When Hf2Sn2S5Se3 in Pm is calculated with r2SCAN+D3(BJ), the mean atomic volume is 24.1 Å³ per atom.

In experiments on HgS (P3221), the band gap is 2.0 eV (α (cinnabar, hexagonal)). We ran B3LYP on cinnabar (HgS) in P3221 and found that its calculated Eg^dir is 2.720 eV.

When Magnéli phase V8O15 is calculated with DFT-HSE06, the magnetization M is 0.43 μ_B/atom.

When C16H2Br2F10N4 (P-1) at ambient pressure is measured, the volume is 12.45 Å³/atom (100 K, diffraction). When C16H2Br2F10N4 in P-1 (at 4 GPa) is calculated with vdW-DF2, the mean atomic volume is 10.8 Å³ per atom.

We ran DFT-PBEsol on Co5Al in P-62m (biaxial ε∥ = -1%, (0001) plane) and found that its DOS within ~0.2 eV of EF is 1.295 states/eV per atom, its spin polarization around the Fermi energy is -63.96 %, its maximum local spin moment is 1.363 Bohr magnetons, its magnetocrystalline anisotropy energy (positive for an easy axis) is -0.016 meV per atom, its uniaxial magnetocrystalline anisotropy constant Ku (positive for easy axis) is -0.236 MJ/m³ and its μ_orb of the most magnetic element is 0.063 Bohr magnetons.

We ran MACE-MPA-0 (machine-learned potential) on TiW2Al5 in P4/mmm (uniaxial strain ε = +0.5% along [110]) and found that its mean atomic volume is 15.0 Å³ per atom.

When Cs2LiTiCl6 in P-3m1 is calculated with DFT-PBEsol, the ΔEf is -1.94 eV per atom.

When Ca2Zn7Al in P-4m2 is calculated with DFT-HSE06, the DOS within ~0.2 eV of EF is 0.399 states/eV per atom.